- CdZn4Se5 (R3m), -1.5% biaxial strain in the (0001) plane: r2SCAN+rVV10 calculated band gap 1.37 eV; vs observed: Cd0.2Zn0.8Se (alloy, zincblende, F-43m): band gap 2.37 eV (film, 300 K, spectroscopic ellipsometry)
- BaSrRuTiO6 (P42/mmc): MACE-MPA-0 (machine-learned potential) arithmetic mean of the Voigt and Reuss shear moduli 76.05 GPa, modulus of elasticity (Hill average) 197.5 GPa, highest phonon frequency at q = 0 for the cell used in the calculation 708.1 cm-1, total energy with respect to the F-43m-ordered phase 13.92 meV/atom
- YZr2Ni3Al3 (Amm2): r2SCAN DOS within ~0.4 eV of E_F 0.516 states/eV per atom
- LaBiAl2O6 (P4_2/mcm): HSE06@PBE calculated band gap 4.18 eV
- MnTe (Cmcm): PBEsol net magnetization 0.00 μB per atom
- Ga2PAs (P3m1): PBE average electron effective mass 0.08 m_e
- LiAlS2 (R3m): LAK E_form -1.36 eV per atom
- SnBiSbSe4, sheet: HSE03 (remark: doubtful) ionization potential (IP) 5.73 eV
- Y2AlInN4 (Cm): PET-OMAD-S+D3(BJ) (machine-learned potential) arithmetic mean of the Voigt and Reuss shear moduli 97.89 GPa, modulus of elasticity (Hill average) 239.6 GPa, VRH Poisson's ratio 0.224, longitudinal acoustic velocity (polycrystalline average) 6.555 km/s, polycrystalline transverse sound velocity 3.911 km/s, elastic-constant Debye temperature T_D 560.1 K
- AlBNP (P3m1), -2% biaxial strain in the (0001) plane: PBEsol (remark: without LO-TO splitting) highest optical phonon frequency at Γ 873 cm-1
- TaMo3S8 (Pmm2), -1.6% uniaxial strain along [001]: r2SCAN+D3(BJ) maximum distance from Ta to its first-shell neighbors 2.431 Å, mean transverse normal strain 0.312 %
- ZrPt3Si3Ge (Pm), at 4 GPa: PBEsol maximum distance from Ge to its first-shell neighbors 2.780 Å, volume strain ε_V -2.536 %
- NbSSe (P-6m2), -0.75% biaxial strain in the (0001) plane: PBE+D3(BJ) unit-cell parameter a 3.333 Å, c-axis lattice parameter 23.82 Å, density 5.912 g/cm^3, average nearest-neighbor distance 2.522 Å, shortest center-to-vertex distance in the Se coordination polyhedron 2.576 Å, maximum distance from Se to its first-shell neighbors 2.577 Å
- Hf2Ti3N5 (I4/mmm): PBEsol E_form -1.87 eV per atom
- CrO3 (Ama2): r2SCAN+D3(BJ) average volume per atom 13.9 Å³ per atom; vs observed: volume 14.71 Å³/atom (diffraction)
- Li2BiNbO6 (R-3): LDA E_form -2.24 eV per atom
- CoGe (Pm-3m): r2SCAN DOS within ~0.2 eV of E_F 0.247 states/eV per atom, avg. Fermi velocity v_F 8.263 10⁵ m/s, spin polarisation in the vicinity of the Fermi level 29.73 %, highest spin magnetic moment among all atomic sites 0.976 μ_B
- Hg3ZnSSe3 (R3m): PET-OMat-S (machine-learned potential) (remark: without LO-TO splitting) highest optical phonon frequency at Γ 251 cm-1
- Ga2AsSb (P3m1), +2% biaxial strain in the (0001) plane: PBE out-of-plane strain ε_⊥ for the (0001) orientation -0.681 %
- WVO4 (Cmmm): LDA+U net magnetization 0.36 μB per atom
- monoclinic CsHSO4: r2SCAN calculated minimum direct energy gap 5.926 eV
- face-centered cubic Au: r2SCAN DOS within ~0.2 eV of E_F 0.272 states/eV per atom, avg. Fermi velocity v_F 14.16 10⁵ m/s, arithmetic mean of the Voigt and Reuss shear moduli 18.34 GPa, modulus of elasticity (Hill average) 52.92 GPa, elastic modulus C11 169.2 GPa, elastic modulus C12 147.4 GPa; vs observed: shear modulus 27 GPa (approximate value), Young's modulus 77 GPa (293 K), C11 186 GPa (single crystal, 298 K, adiabatic), C12 162.98 GPa (single crystal, 296.5 K)
- CsRbSnI6 (F-43m): rSCAN calculated band gap 0.15 eV
- HfTaGa4 (Pmmm): PET-OMat-S (machine-learned potential) arithmetic mean of the Voigt and Reuss shear moduli 53.91 GPa, modulus of elasticity (Hill average) 138.2 GPa, VRH Poisson's ratio 0.281, longitudinal acoustic velocity (polycrystalline average) 4.165 km/s, polycrystalline transverse sound velocity 2.297 km/s, elastic-constant Debye temperature T_D 294.7 K
- PtCoPd (P3m1): PBE average volume per atom 14.2 Å³ per atom
- Sc2Co3As4 (I4/mmm): PBE unit-cell parameter a 3.839 Å, c-axis lattice parameter 37.97 Å
- PbGe3SeSTe2 (Pm): HSE06@PBE calculated band gap 0.75 eV
- AlTaO4 (C2/m), -1.5% uniaxial strain along [010]: PBE maximum distance from Ta to its first-shell neighbors 2.302 Å, mean transverse normal strain 0.407 %
- MnFePd2 (P4/mmm): WC (remark: not the ground state) net magnetization 1.89 μB per atom
- YIn3N4 (Cmmm): PET-MAD-S 1.6 (machine-learned potential) E_form -0.47 eV per atom
- Sn4Se5S3 (P3m1): PBE+D3(BJ) calculated minimum direct energy gap 0.810 eV
- HfTiO4 (R-3m): r2SCAN average volume per atom 9.9 Å³ per atom